DFT results

Formula & Space group & System & experimental value & Functional & Result \\
\hline
Sc3InN4 & Pm-3m & -2.4% biaxial strain in the (001) plane & - & WC & strain energy per atom 18.87 meV/atom; mean biaxial stress (tension positive) -11.41 GPa \\
ReWTe4 & P-6m2 & at 0.5 GPa & - & rVV10 & mean density of states in a window of roughly ±0.2 eV centred on E_F 0.539 states/eV per atom; spin polarization near the Fermi level 24.72 %; largest on-site spin moment 0.426 μ_B \\
SnGeSi2O8 & Cmm2 & - & - & r2SCAN & hole eff. mass (directional harmonic avg.) 1.394 m0 \\
tetragonal LaC2 & I4/mmm & at 4 GPa & LaC2 (I4/mmm) at ambient pressure: volume = 16.95 Å³/atom (diffraction) & r2SCAN+D4 & volume per atom 16 Å³/atom \\
Pd2CoFeB4 & Pm & - & - & r2SCAN & mean density of states in a window of roughly ±0.2 eV centred on E_F 0.279 states/eV per atom \\
pyrochlore In2Ge2O7 & - & - & - & PBE & length of lattice vector a 9.878 angstrom; theoretical density 6.710 g/cm^3; mean nearest-neighbour distance 1.975 angstrom \\
CdAgO2 & R-3m & - & - & PBEsol & mean density of states in a window of roughly ±0.2 eV centred on E_F 0.762 states/eV per atom; average band velocity magnitude at E_F 3.663 10⁵ m/s \\
Na2CuF4 & P21/c & -0.75% biaxial strain in the (100) plane & - & PBEsol & largest on-site spin moment 0.694 μ_B; strain energy per atom 0.716 meV/atom; mean biaxial stress (tension positive) -0.674 GPa \\
Ge2BiIn3Se8 & C222 & - & - & PET-OMAD-S (machine-learned potential) & lowest ω_opt(Γ) (< 0 if imaginary) -83.61 cm-1 \\
NbLaO4 & Pmc21 & - & - & PBEsol & hole eff. mass (directional harmonic avg.) 1.298 m0 \\
hcp Cd & - & - & - & PBE & mean density of states in a window of roughly ±0.2 eV centred on E_F 0.245 states/eV per atom \\
Hf2CaSrO6 & P4mm & - & - & PBEsol & formation energy -3.4 eV per atom \\